| Formula | Space group | Functional | Remark | Theoretical band-gap energy [eV] | observed |
|---|---|---|---|---|---|
| orthorhombic BaHgS2 | #26 | hybrid DFT (HSE06) | - | 2.07 | - |
| orthorhombic CoNa2O3 | #36 | r2SCAN+rVV10 | - | 1.15 | - |
| monoclinic BePRb | #12 | hybrid DFT (HSE06) | - | 2.71 | - |
| PNH2Br3 | P1 | r2SCAN+D4 | - | 2.07 | - |
| hexagonal CsLuO2 | #194 | DD-r2SCANH with spin-orbit coupling | - | 5.08 | - |
| orthorhombic Ca2In | #62 | DFT (PBE) | - | 0.00 | - |
| rhombohedral F3La3O3Sb | #160 | r2SCAN+rVV10 | - | 1.54 | - |
| tetragonal AlBeInTe4 | #82 | hybrid DFT (HSE06) | - | 1.78 | - |
| Ag2GaBS4 | I-4 | r2SCANh | - | 2.82 | - |
| ZnSb2O6 | P42/mnm | DFT (PBE) | - | 0.58 | band gap 3.38 eV (tri-rutile, single crystal, optical absorption) |
| monoclinic AgNa4O6W | #12 | DFT (r2SCAN) | - | 0.85 | - |
| BaPbI2Cl2 | P-4m2 | HSE06+D3 | - | 2.54 | - |
| KAcTe2 | Fm-3m | r2SCAN+rVV10 | - | 1.22 | - |
| monoclinic FFe4O9PSi | #9 | r2SCAN+U | - | 1.21 | - |
| monoclinic CuLiMgS2 | #11 | r2SCANh | - | 2.83 | - |
| cubic AcO6PaRa2 | #225 | hybrid DFT (HSE06) | - | 4.29 | - |
| tetragonal CePbRu | #129 | hybrid DFT (HSE06) | - | 0.00 | - |
| BiScO2Cl2 | P4mm | r2SCAN+rVV10 | - | 3.46 | - |
| monoclinic Al3CrH4O8 | #6 | hybrid DFT (HSE06) | - | 5.61 | - |
| orthorhombic Cd2Na6S5 | #44 | GW (G0W0@r2SCAN) | - | 3.68 | - |
| KI | Fm-3m | r2SCAN+U | - | 4.58 | optical gap 5.8 eV (lowest absorption peak) |
| V2Se2S | C2/m | DFT (r2SCAN) | - | 0.00 | - |
| SnS | P63mc | GW (G0W0@r2SCAN) | - | 2.87 | SnS (herzenbergite, Pnma): band gap 1.1 eV (indirect) |
| tetragonal BiGd5Pd2 | #140 | DFT (r2SCAN) | - | 0.00 | - |
| rhombohedral Be5MgN4 | #160 | HSEsol | - | 3.54 | - |
| LiRhSe2 | P-3m1 | hybrid DFT (HSE06) | - | 1.16 | - |
| monoclinic Al2Mg7O10 | #10 | r2SCANh | - | 6.02 | - |
| monoclinic Ag2HgS2 | #12 | hybrid DFT (HSE06) | - | 1.79 | - |
| rhombohedral B6CaNi2Sm4 | #166 | DFT (r2SCAN) | 4f levels left out | 0.00 | - |
| CsHoS2 | R-3m | GW (G0W0@r2SCAN) | 4f levels left out | 3.80 | - |
| trigonal AlCNSi | #156 | r2SCANh | - | 4.50 | - |
| tetragonal indium(III) selenide | #141 | r2SCAN+rVV10 | - | 0.70 | In2Se3 (α): band gap 1.2 eV |